Simulation summary

- P (phosphorus) (space group Cmce, No. 64), (010)-plane biaxial strain: -0.5%: LDA (remark: without LO-TO splitting) highest zone-center phonon frequency 449 cm-1; vs measured: unstrained P (orthorhombic A17 black phosphorus, Cmce): highest zone-centre phonon = 467 cm⁻¹ (Raman)
- super-tetragonal bismuth ferrite: PBE (remark: doubtful: it includes the strain energy of another functional's geometry) formation energy -1.14 eV/atom
- TaSiC2 (space group P-4m2): PBE elastic constant C13 139.6 GPa, elastic constant C33 326.1 GPa, elastic constant C44 69.47 GPa, Poisson's ratio (Hill average) 0.356, longitudinal speed of sound in a polycrystal 5.957 km/s, transverse speed of sound in a polycrystal 2.816 km/s
- magnesium cadmium zinc selenide Mg2CdZn3Se6 (space group P3m1, No. 156), (11-20)-plane biaxial strain: -1%: WC volume 24.9 Å³/atom
- In5P4As (space group Imm2, No. 44): PET-OMat-S+D3(BJ) (machine-learned potential) (remark: without LO-TO splitting) highest zone-center phonon frequency 331 cm-1
- PtTe2, sheet, +2.25% uniaxial strain along a shortest lattice vector, other dimensions held: PBE0@PBE calculated smallest direct gap 1.762 eV
- AgF (space group Fm-3m), on the lattice of NaF: PW91 mean Fermi velocity 2.262 10⁵ m/s
- GeSiO3 (space group Amm2, No. 38): PBE (remark: doubtful) hole mass (harmonic mean over directions) 1.364 m_e
- SnPb3 (space group P-4m2), on the lattice of GePb3: PBE mean distance to the nearest neighbour 2.912 Å, mean distance from the Sn site to its 4 nearest neighbours 2.899 Å
- TiSiO4 (titanium orthosilicate) (space group Pmn2_1, No. 31): PBE mean electron effective mass 1.19 m_e
- Mn-Fe-Pt compound MnFePt6 (space group P4/mmm, No. 123), +1.5% [110] uniaxial strain, lateral dimensions fixed: r2SCAN density of states within about 0.2 eV of the Fermi level 0.641 states/eV per atom, spin polarisation near the Fermi level 5.69 %, largest spin moment on one atom 4.104 μB, energy relative to the unstrained cell 3.752 meV/atom, uniaxial stress, positive in tension 5.279 GPa
- GeSe (germanium selenide), two-dimensional structure, uniaxial strain of +2.4% parallel to the shortest primitive vector, no Poisson relaxation: WC hole mass (harmonic mean over directions) 0.147 m_e